When ZnCo4Nb3 (R-3m, #166) is calculated with HSE06, the energy of formation is -0.24 eV per atom.

We ran r2SCAN on Zr2CO (R-3m, #166) and found that its resistivity at 300 K is 17.0 μΩ cm.

When InAlO3 (P63/mmc, #194) is calculated with r2SCAN (remark: without LO-TO splitting), the top optical phonon is 781 cm⁻¹.

When CdIn2O4 (P-42m) is calculated with r2SCAN, the lowest optical phonon at the zone centre (negative if imaginary) is 73.12 cm⁻¹.

We ran SCAN+rVV10 on AlTa2 (P63/mmc, #194) and found that its density of states within about 0.2 eV of the Fermi level is 0.625 states/eV per atom.

When CdBe4Te5 (I-4m2, #119) is calculated with TPSS, the energy of formation is -0.34 eV per atom.

We ran r2SCAN+SOC on HgPd5 (Cmmm, #65) and found that its density of states within about 0.2 eV of the Fermi level is 1.134 states/eV per atom.

When ordered Cd0.25Zn0.75Se (P-4m2, #115) (+0.75% equibiaxial strain in (110)) is calculated with HSE06, the calculated band gap is 1.95 eV. Measurements on Cd0.25Zn0.75Se (alloy, F-43m) find a band gap of 2.46 eV (film, 15 K, photoluminescence).

When Ni2B (I4/mcm) (at 8 GPa) is calculated with HSE06, the lowest optical phonon at the zone centre (negative if imaginary) is 153.7 cm⁻¹.

When Te2Se (P63mc, #186) is calculated with HSE06+D3 (remark: without LO-TO splitting), the top optical phonon is 211 cm⁻¹.

When HgNa2Rb2As2 (R-3m, #166) (in the K2Na2HgAs2 lattice) is calculated with r2SCAN (remark: without LO-TO splitting), the top optical phonon is 258 cm⁻¹.

We ran MS2 on InNa2SbI6 (R3, #146) (remark: doubtful: it includes the strain energy of another functional's geometry) and found that its energy of formation is -0.84 eV per atom.

We ran r2SCAN on ErCsS2 (R-3m, #166) (under biaxial strain of +2.4% in the (0001) plane, other dimensions fixed) and found that its net moment is 0.75 μB per atom.

When ZrCdGa2 (P4/mmm) (at 1.5 GPa) is calculated with HISS, the volume is 17.9 Å³ per atom.

When Sn3Si11 (I-4m2, #119) is calculated with r2SCAN, the lowest optical phonon at the zone centre (negative if imaginary) is 54.23 cm⁻¹, the mean lattice thermal conductivity at 300 K is 35.97 W/(m K), the lattice thermal conductivity across the c axis at 300 K is 46.00 W/(m K) and the mean lattice thermal conductivity at 300 K with a single isotope of each element is 39.60 W/(m K).

We ran r2SCAN on LiCo5 (P4/mmm, #123) and found that its net moment is 1.48 μB per atom.

We ran PBEsol on half-Heusler BiRhHf (in the HfRhSb lattice) (remark: doubtful) and found that its mean electronic relative permittivity is 18.48 and its long-wavelength refractive index (mean over directions) is 4.299.

We ran r2SCAN on GaIn2Sc3N6 (P2/m, #10) and found that its mean distance from the Ga site to its 6 nearest neighbours is 2.188 Å.

We ran r2SCAN+D3(BJ) on LiRh3Ca2 (R-3m, #166) and found that its energy of formation is -0.38 eV per atom.

We ran PBEsol on AuNi2Pt3 (P4/mmm, #123) (at a pressure of 7.5 GPa) and found that its lattice constant a is 2.711 Å, its lattice constant c is 11.02 Å, its density is 18.45 g/cm³, its mean distance to the nearest neighbour is 2.584 Å, its shortest distance from Pt to its first shell of neighbours is 2.555 Å and its longest distance from Pt to its first shell of neighbours is 2.844 Å.

When YLaRbKTeS3 (Pm, #6) is calculated with r2SCAN+rVV10, the volume is 30.4 Å³ per atom.

When LaPtGe2Al (I4mm, #107) is calculated with r2SCAN, the volume is 20.2 Å³ per atom.

When ordered LiMg0.5Cd0.5 (Fm-3m, #225) (in the Li2MgIn lattice) is calculated with HSE06, the density of states within about 0.2 eV of the Fermi level is 0.318 states/eV per atom and the mean Fermi velocity is 11.04 10⁵ m/s.

When VLiBeO4 (I-4, #82) is calculated with PBEsol (remark: without LO-TO splitting), the top optical phonon is 876 cm⁻¹.

When Ag2SrSiSe4 (I-42m, #121) is calculated with PBEsol (remark: without LO-TO splitting), the top optical phonon is 403 cm⁻¹.

When ordered Rb0.5Cs0.5IO3 (Pm, #6) is calculated with PBEsol, the bulk modulus is 25 GPa.

When IrTi2 (I4/mmm, #139) is calculated with BEEF-vdW, the density of states within about 0.2 eV of the Fermi level is 0.443 states/eV per atom, the mean Fermi velocity is 4.322 10⁵ m/s, the shear modulus (Hill average) is 98.16 GPa, the Young's modulus (Hill average) is 249.0 GPa, the elastic constant C11 is 301.1 GPa and the elastic constant C12 is 117.4 GPa.

We ran r2SCAN on AlSr (I4/mmm, #139) and found that its density of states within about 0.2 eV of the Fermi level is 0.641 states/eV per atom.

When SnPtPd2 (P4/mmm, #123) (-4.5% equibiaxial strain in (001)) is calculated with HISS (remark: without LO-TO splitting), the top optical phonon is 245 cm⁻¹.

When SnPbMg2S4 (P2/m, #10) is calculated with WC, the hole mass (harmonic mean over directions) is 0.321 m_e.

We ran MACE-MPA-0 (machine-learned potential) on Ni4InSb (C2/m) and found that its bulk modulus is 130 GPa.

We ran r2SCAN+D3(BJ) on Al4Ga3As7 (R3m, #160) and found that its calculated band gap is 1.56 eV.